DFT results

When HfTiTe2 in P-62m is calculated with PBEsol, the electronic density of states near the Fermi level (within about 0.4 eV) is 0.372 states/eV per atom and the excess enthalpy over a mechanical mixture of P-6m2 TiTe and P-6m2 HfTe is 19.18 meV atom⁻¹.

We ran r2SCAN+SOC on In_Ge (next to 4 Cu and 4 V) in tetragonal ZrVCu2Ge4 in P4mm, tetragonal (1 in 16) (remark: doubtful: it includes the strain energy of another functional's geometry) and found that its substitutional energy is 0.51 eV.

When a two-dimensional (2D) nanosheet of rhombohedral V2CAs2 in R-3m, rhombohedral (1 layer) is calculated with r2SCAN+D3(BJ), the enthalpy of formation is -0.39 eV per atom.

When hexagonal Ti4InSiC2(11-20) in P-6m2, hexagonal (6.1 Å film) is calculated with HSE06, the workfunction is 3.21 eV.

We ran r2SCAN on N substituting for O (site 1 of 7) in ThTa2O7 in C2/m (1 in 28) and found that its lattice parameter along the a axis is 15.52 angstrom, its b-axis lattice constant is 3.907 angstrom, its lattice parameter c is 8.354 angstrom, its mean dopant-site bond length (CN = 2) is 2.013 angstrom and its lattice volume change on a per-atom basis is 0.739 %.

We ran r2SCAN on O_i^0 in rhombohedral CdZn5S5Se in R3, rhombohedral (24-atom cell, from the pure elements) and found that its defect formation enthalpy ΔH_f is 0.02 eV.

We ran r2SCAN on the (110) surface of galena (PbS) (10.4 Å film) and found that its average nearest-neighbor distance ⟨d_NN⟩ is 2.859 angstrom, its film thickness t from the outermost nuclear positions is 8.229 angstrom and its shortest interatomic distance is 2.821 angstrom.

When the (100) surface of MoCoNi2Si5 in I-4m2 (7.5 Å film) is calculated with LDA, the workfunction is 4.72 eV.

When monoclinic FePdNi4(100) in C2/m, monoclinic (11.3 Å film) is calculated with HSEsol, the workfunction is 4.34 eV.

We ran HSE06 on orthorhombic Sr3SiO(100) in Pnma, orthorhombic (10.6 Å film) and found that its calculated bandgap is 0.45 eV. Experiment gives Sr3SiO (Pnma) an optical gap of 0.84 eV (from a Tauc plot for a direct gap, at room temperature, by diffuse reflectance, on a pressed powder).

We ran PBEsol on N_i^0 in tetragonal CaLa4Te5 in I4/m, tetragonal (30-atom cell, from the pure elements) and found that its defect formation enthalpy ΔH_f is -1.40 eV.

When Pt_Cu in orthorhombic Ca2CuO3 in Immm, orthorhombic (20% Pt) is calculated with r2SCAN (remark: doubtful: the average over energy may be far from the value at the Fermi level itself, and can even change the other way), the electronic density of states near the Fermi level (within about 0.4 eV) is 0.105 states/eV per atom.

When Pb_Ga (site 5 of 7) in trigonal Ga7AlTe4Se4 in P3m1, trigonal (1 in 21) is calculated with LDA (remark: doubtful), the net spin magnetisation per cell is 0.237 Bohr magnetons and the largest atomic spin magnetic moment is 0.071 Bohr magnetons.

When Ti_Ge in trigonal GeBi4Te7 in P-3m1, trigonal (1 in 4) is calculated with PET-OMat-S (machine-learned potential) (remark: doubtful: it includes the strain energy of another functional's geometry), the substitutional energy is -0.78 eV.

We ran r2SCAN on a two-dimensional (2D) nanosheet of Ni2SeS3 and found that its calculated max. energy gap near E_F is 0.463 eV and its calculated HOMO-LUMO energy gap ΔE_HL is 0.463 eV.

We ran HISS on orthorhombic LaPdSn2(100) in Cmcm, orthorhombic (4.5 Å film) and found that its electronic density of states near the Fermi level (within about 0.2 eV) is 0.453 states/eV per atom.

When Mg substituting for Ca in CaTl2O4 in Cmcm (1 in 6) is calculated with PBEsol, the substitutional energy is 1.74 eV.

We ran r2SCAN on Ge_As (site 1 of 2) in hexagonal Al3PAs2 in P63mc, hexagonal (1 in 16) (remark: doubtful: the moment doesn't fit the electron count, so bands are partly filled on this k-mesh) and found that its net spin magnetisation per cell is 0.556 Bohr magnetons and its largest atomic spin magnetic moment is 0.127 Bohr magnetons.

When rhombohedral BaTiF6(11-20) in R-3m, rhombohedral (14.8 Å film) is calculated with HSE06, the IP is 10.69 eV.

We ran r2SCAN on V_Mo^0 (site 3 of 3) in orthorhombic WMo3C4 in Pmn21, orthorhombic (32-atom cell, from the pure elements) and found that its defect formation enthalpy ΔH_f is 5.94 eV.

When trigonal Bi2SbSe3 in P-3m1, trigonal is calculated with TM, the calculated HOMO-LUMO energy gap ΔE_HL is 0.000 eV.

We ran PBEsol on monoclinic Sc4CN in C2/m, monoclinic and found that its electronic density of states near the Fermi level (within about 0.4 eV) is 0.713 states/eV per atom.

We ran r2SCAN on Bi_As in rock-salt InAs (1 in 16) and found that its substitutional energy is 0.60 eV.

When hexagonal Hf2Fe3Sn in P63/mmc, hexagonal is calculated with r2SCAN, the lattice parameter along the a axis is 5.109 angstrom and the lattice parameter c is 8.470 angstrom.